| formula | space group | system | method | remark | result | lab value |
|---|---|---|---|---|---|---|
| (11-20)-oriented CaHSBr surface | P6_3mc | film 8.7 angstroms in thickness | PBEsol | - | ionization energy 6.37 eV | - |
| HfRuGa5 | P4/mmm | - | r2SCAN+SOC | - | D(E) averaged from about 0.4 eV below to about 0.4 eV above EF 0.337 states/eV per atom | - |
| SnSi2Ge3 | P-4m2 | C_Ge (site 2 of 4), 1-in-12 replacement | HSE06 | - | calculated E_LUMO − E_HOMO 0.155 eV | - |
| KNa2Ga3Te6 | C2/m | - | WC | - | cell volume per atom 28.5 Å³/atom | - |
| (100)-oriented InAlAsSb surface | Pmn2_1 | film 10.8 angstroms in thickness | r2SCAN | - | calculated smallest valence-to-conduction band gap at the same k-point 1.489 eV | - |
| KLiS | P63/mmc | - | HSE06 | - | cell volume per atom 22.8 Å³/atom | - |
| MgAl2Se3S | Cm | - | PBEsol | - | static εr 8.1 | - |
| (110)-oriented ordered MgSe0.5Te0.5 surface | I-42d | film 4.4 angstroms in thickness | r2SCAN | - | EA 2.87 eV | - |
| Ba9In4 | I4/m | (101) surface, 5.4 Å film | LDA | doubtful: it includes the strain energy of another functional's geometry | E_surf 0.68 J m⁻² | - |
| CaY2HfAs4 | P2/m | Bi_Ca, 1-in-4 replacement | r2SCAN | - | length of lattice vector a 6.987 Å; unit-cell parameter b 4.049 Å; unit-cell parameter c 7.071 Å; average bond length at the dopant site (6 nearest neighbors) 2.891 Å; volumetric strain based on volume per atom 0.424 % | - |
| Cu4CoSi2S7 | C2 | - | LDA | not the ground state | magnetic moment 0.21 μB per atom | - |
| (010)-oriented Ag2CdGeSeTe3 surface | Cm | film 8.8 angstroms in thickness | r2SCAN | - | calculated band gap 1.00 eV | - |
| (10-11)-oriented MgCoO3 surface | R-3 | film 8.1 angstroms in thickness | r2SCAN | - | avg. NN distance rNN 1.833 Å; film thickness measured between the outermost atomic centers 7.818 Å; separation of the closest pair of atoms 1.697 Å | - |
| Ni3Au2CuSn2 | Pm | neutral Au vacancy (next to 2 Au, 6 Ni and 4 Sn), 32-atom cell, from the pure elements | TM | doubtful: it includes the strain energy of another functional's geometry | formation energy 0.56 eV | - |
| Pd3In2S2 | R-3m | - | HSE06 | - | D(E) averaged from about 0.4 eV below to about 0.4 eV above EF 0.328 states/eV per atom | - |
| FePt2Mn | Cmmm | - | PBEsol | - | D(E) averaged from about 0.4 eV below to about 0.4 eV above EF 1.094 states/eV per atom; spin polarization P close to the Fermi level -7.84 %; G_VRH 91.82 GPa; isotropic Young's modulus in the Voigt–Reuss–Hill (VRH) scheme 237.3 GPa; largest local magnetic moment (spin contribution) 3.158 μB; Poisson's ratio (Hill) 0.292 | - |
| TiFeSi | Pnma | - | MACE-MPA-0 (machine-learned potential) | - | bulk modulus B0 164 GPa | - |
| MgZn6Te7 | R3m | neutral Te_i, 42-atom host supercell | r2SCAN | - | greatest distance moved by any host atom 1.082 Å | - |
| (101)-oriented KRh2P2 surface | I4/mmm | film 11.1 angstroms in thickness | HSE06 | - | calculated band gap 0.00 eV | - |
| GeSi3C3Sn | P1 | - | r2SCAN+SOC | - | D(E) averaged from about 0.4 eV below to about 0.4 eV above EF 0.118 states/eV per atom | - |
| (110)-oriented TiRhCoZn surface | F-43m | film 8.3 angstroms in thickness | PET-OMat-S (machine-learned potential) | - | E_surf 1.96 J m⁻² | - |
| La3Al2Sn2 | Immm | - | r2SCAN | - | cell volume per atom 29.4 Å³/atom | - |
| beta-V2O5 | P2_1/m | Gd_V (9-fold site), 1-in-8 replacement | HSE06+D3(BJ) | - | calculated largest energy gap near the Fermi level 2.472 eV; calculated E_LUMO − E_HOMO 2.472 eV; M_tot per cell 7 μB; largest local magnetic moment (spin contribution) 6.847 μB | undoped V2O5 (Pmmn): band gap 2.2 eV |
| Rb2As3 | Fmmm | neutral Va_Rb (8-fold site), 30-atom simulation cell, Rb-rich chemical potentials | LDA | doubtful: it includes the strain energy of another functional's geometry | formation energy 1.98 eV | - |
| In2Te | C2/m | - | mBEEF | - | D(E) averaged from about 0.2 eV below to about 0.2 eV above EF 0.216 states/eV per atom | - |
| Ge2SiC | R3m | neutral Va_Ge (4-fold site), 28-atom host supercell | LDA | doubtful: the average over energy may be far from the value at the Fermi level itself, and can even change the other way | D(E) averaged from about 0.4 eV below to about 0.4 eV above EF 0.134 states/eV per atom | - |
| alpha-BiFeO3 | - | - | LDA | - | largest local magnetic moment (spin contribution) 3.834 μB | ordered moment 3.9 μB (for Fe, give or take 0.2, including the spin that spreads onto neighbouring oxygen, at 5 K, by inelastic neutron scattering, on a single crystal) |
| NbW3 | P4_2/mmc | Mn_Nb, 1-in-8 replacement | r2SCAN+rVV10 | - | D(E) averaged from about 0.4 eV below to about 0.4 eV above EF 0.577 states/eV per atom | - |
| (001)-oriented RhCo surface | P2/m | film 12.6 angstroms in thickness | PBEsol | - | magnetic moment 1.07 μB per atom | - |
| Ti6CuZn | P4/mmm | neutral Ti-on-Cu antisite, 32-atom cell | r2SCAN | - | D(E) averaged from about 0.4 eV below to about 0.4 eV above EF 1.236 states/eV per atom | - |
| kingstonite (Rh3S4) | - | neutral Va_Rh (site 2 of 4), 42-atom host supercell | PBEsol | - | D(E) averaged from about 0.4 eV below to about 0.4 eV above EF 0.380 states/eV per atom | - |
| Pt5Ni | Pm | - | PBEsol | - | bulk modulus B0 268 GPa | - |